Simulation summary

WSTe (P-6m2); r2SCAN+D3(BJ); atomic volume 21.4 Å³ per atom
SbVTe4, nanosheet; DFT-PBEsol; E_vac − E_F 5.00 eV
trigonal ordered Mg0.25Hg0.25Zn0.5S (#156); DFT-PBE; conduction-band effective mass 0.15 mₑ
monoclinic Cu2GeO2 (#15); DFT-PBEsol (remark: doubtful); m_h* (harmonic average over directions) 1.368 mₑ
trigonal mercury telluride (HgTe) (#154); PBE+D3(BJ)-ATM+SOC; atomic volume 30.3 Å³ per atom; vs experimental value: HgTe (F-43m): volume 33.70 Å³/atom (diffraction)
trigonal ordered Cd0.5Zn0.5Se (#156); DFT (LDA); Voigt–Reuss–Hill shear modulus 21.56 GPa; Hill Young's modulus E_H 57.94 GPa; elastic constant C11 88.78 GPa; elastic constant C12 48.15 GPa; elastic constant C13 41.90 GPa
trigonal Ga2InBi3N6 (#156); AM05; DOS near E_F (about ±0.4 eV) 0.244 states/eV per atom
TaWCrP3 (P3m1), on the lattice of TaWMoP3; DFT-PBE; DOS near E_F (about ±0.2 eV) 0.602 states/eV per atom
Hg2CuTi-type CoMn2Ge, +1% axial strain in the [001] direction; DFT-PBEsol (remark: doubtful); density ρ 8.884 g cm⁻³; average distance from each atom to its closest neighbor 2.447 Å; shortest Co nearest-neighbour distance 2.447 Å; longest Co–X distance (X = first-shell neighbor) 2.447 Å; average transverse strain -0.412 %
trigonal AlIn2P3 (#156); HSE03; calculated electronic band gap 1.91 eV
CuTlO2 (R-3m); DFT-PBE; atomic volume 16.1 Å³ per atom
MnFe2Co (P-6m2); DFT-PBE (remark: doubtful); net magnetization 0.60 μ_B/atom
tetragonal AlGa2As3 (#119), +3% (001) biaxial strain, out-of-plane dimension fixed; HSE06@PBE; calculated lowest direct bandgap 0.732 eV
monoclinic PtTi2ZrSi4 (#6), +3% axial strain in the [010] direction; DFT-PBE; atomic volume 15.7 Å³ per atom
orthorhombic ordered Sn0.5Ge0.5O2 (#65); GW (G0W0@PBE); calculated lowest direct bandgap 2.208 eV
GaAlB2P4 (Pmm2); DFT (LDA); formation energy per atom 0.18 eV per atom